## NaBaP3O9 (P2_12_12_1), on the r2SCAN structure
LC-ωPBE results
computed Eg: 13.24 eV

## rock-salt lithium hydride
r2SCAN+D4 results
compressional wave velocity vp: 10.8 km/s
shear wave velocity: 7.38 km/s
Debye characteristic temperature: 1197 K
experiment: longitudinal speed of sound 10.05 km/s (polycrystal, 298 K, 7Li isotope, ultrasound), transverse speed of sound 6.83 km/s (polycrystal, 298 K, 7Li isotope, Voigt average of single-crystal constants, ultrasound), Debye temperature 1190 K (calorimetric, 7LiH, low-temperature value)

## paraelectric antimony sulfoiodide
r2SCAN+D3 results
remark: of the electrons alone, at long wavelengths
refractive index (RI): 2.99
birefringence δ: 0.959
experiment: SbSI (phase not stated): refractive index 2.7 (single crystal, least principal value, typical value)

## Zr5Pb3 (P6_3/mcm)
r2SCAN, corrected for spin-orbit coupling results
ΔHf: -0.39 eV atom⁻¹
experiment: formation enthalpy -404 kJ/mol (give or take 0.032, by direct synthesis calorimetry)

## ilmenite NiTiO3 (R-3)
PBE+D3 results
remark: D3 may have made this false
ε∞: 8.77

## Ba2TbNbO6 (I4/m)
r2SCANh results
ΔHf: -3.40 eV atom⁻¹

## strontium hydroxide (Pnma)
PET-OMATPES (a learned potential that was trained on r2SCAN), at its own relaxed structure and not DFT's results
ΔHf: -1.96 eV atom⁻¹
experiment: formation enthalpy -959 kJ/mol (298 K)

## K2FeGe3Se8 (P2_1), on the r2SCAN+rVV10 structure
r2SCANh results
computed Eg^dir: 1.78 eV
experiment: band gap 1.95 eV (monoclinic)